Simulation summary

| crystal | space group | case | functional | remark | result | measured |
|---|---|---|---|---|---|---|
| MgZnGa2Al2O8 | Imm2 | - | PBEsol+U | - | calculated band gap 3.65 eV | - |
| Au2NiSn | P4/nmm | - | r2SCAN | - | formation energy -0.01 eV/atom | - |
| VSe2 | R3m | at 0.5 GPa | LDA | - | density of states within about 0.2 eV of the Fermi level 0.703 states/eV per atom; mean Fermi velocity 1.966 10⁵ m/s; spin polarisation near the Fermi level -24.64 %; largest spin moment on one atom 0.630 μB | - |
| MnTiAs | P-62m | spins up-up-down | PBEsol | - | net magnetic moment 0.07 μB/atom | - |
| LuLaGeN2O2 | P3m1 | - | HSE06 | - | calculated band gap 2.50 eV | - |
| CuMnYSb2 | I-4m2 | - | SevenNet-0 (machine-learned potential) | not the ground state; without LO-TO splitting | highest zone-center phonon frequency 189 cm-1 | - |
| MoGe2 | P6222 | - | r2SCAN | - | shear modulus (Hill average) 116.3 GPa; Young's modulus (Hill average) 286.0 GPa; elastic constant C11 316.3 GPa; elastic constant C12 70.70 GPa; elastic constant C13 114.2 GPa; elastic constant C33 371.2 GPa | - |
| V2Hf2CN3 | Cmmm | - | PBEsol | - | formation energy -1.33 eV/atom | - |
| ZnCd4STeSe3 | C2 | - | PET-OMAD-S (machine-learned potential) | - | volume 27.3 Å³/atom | - |
| Pd5NiSi3 | I-4m2 | - | HSEsol | - | volume 14.4 Å³/atom | - |
| Sc4O | Cmce | +3.6% shear strain between [001] and [010] | LDA | - | calculated band gap 0.00 eV | - |
| AuRhGeS4 | Imma | - | GLLB-SC | - | calculated smallest direct gap 1.193 eV | - |
| ZnP2 | R3m | -1% biaxial strain in the (11-20) plane | HSE06 | - | calculated band gap 0.00 eV | unstrained ZnP2 (P41212): band gap 2.18 eV (single crystal, 293 K) |
| RhCaBr6 | R-3 | - | SevenNet-l3i5 (machine-learned potential) | - | elastic constant C44 12.17 GPa; Poisson's ratio (Hill average) 0.320; longitudinal speed of sound in a polycrystal 2.803 km/s; transverse speed of sound in a polycrystal 1.443 km/s; elastic Debye temperature 155.0 K | - |
| MnCu3Se2S2 | Cmm2 | - | optB88-vdW | - | density of states within about 0.2 eV of the Fermi level 0.377 states/eV per atom; spin polarisation near the Fermi level 97.69 %; largest spin moment on one atom 2.408 μB | - |
| ZnCuO2 | Pmmn | - | MACE-MPA-0 (machine-learned potential) | - | volume 9.9 Å³/atom | - |
| Zn2Be2NaP3 | R-3m | R-3m order with 100% unlike pairs | PET-OMat-S+D3(BJ) (machine-learned potential) | - | transverse speed of sound in a polycrystal 3.086 km/s; elastic Debye temperature 406.7 K | - |
| CsVCl3 | P63/mmc | +1.5% biaxial strain in the (0001) plane | M06-SX | doubtful: the run may have ended in a false, metastable or unconverged electronic or spin state | largest spin moment on one atom 2.283 μB | unstrained CsVCl3 (CsNiCl3 type, P63/mmc): ordered moment 1.97 μB (for V) |
| CrLaO4 | I41/a | spins alternating (001) planes | r2SCAN | - | density 5.259 g/cm³; mean distance to the nearest neighbour 1.847 Å | - |
| C3NH5Br | - | sheet | SCAN | doubtful | mean electron effective mass 8.27 m_e | - |
| AgY2Mg | Amm2 | - | r2SCAN | - | formation energy -0.13 eV/atom | - |
| AuFe2Y3 | P4/mmm | - | r2SCAN | doubtful: it includes the strain energy of another functional's geometry | formation energy -0.16 eV/atom | - |
| NiCrSi | Pnma | spins up-down-up-down | PBEsol | - | volume 11.5 Å³/atom | - |
| D022 Al3V | - | +2% biaxial strain in the (110) plane | LDA | - | volume 14.6 Å³/atom | - |
| NaClF | I4/mmm | +1.6% biaxial strain in the (110) plane, other dimensions held | r2SCAN | - | mean electron effective mass 1.14 m_e | - |
| Cu2GeSe3 | Cc | +0.5% uniaxial strain along [100] | HSE06 | - | calculated smallest direct gap 0.417 eV | unstrained Cu2GeSe3 (Cc): band gap 0.81 eV (300 K, optical absorption edge) |
| SnHgAg2S4 | Ama2 | - | r2SCAN | - | formation energy -0.30 eV/atom | - |
| purple gold (Al2Au) | - | - | r2SCAN+D4 | - | lowest optical phonon at the zone centre (negative if imaginary) 235.7 cm⁻¹ | - |
| B4NP2As | Pmm2 | - | PBEsol | - | bulk modulus 184 GPa | - |
| SrH4O2Br2 | C2/m | - | DD-RSH-CAM | - | calculated band gap 8.44 eV | - |
| Sn3Ge12Si | R3m | +1.6% biaxial strain in the (0001) plane | HSE06 | doubtful | energy relative to the unstrained cell 6.142 meV/atom | - |
| Pt3Ta | Pm-3m | -1% biaxial strain in the (110) plane | WC | - | density of states within about 0.2 eV of the Fermi level 1.242 states/eV per atom; mean Fermi velocity 2.572 10⁵ m/s; energy relative to the unstrained cell 3.216 meV/atom; mean in-plane stress, positive in tension -3.252 GPa | - |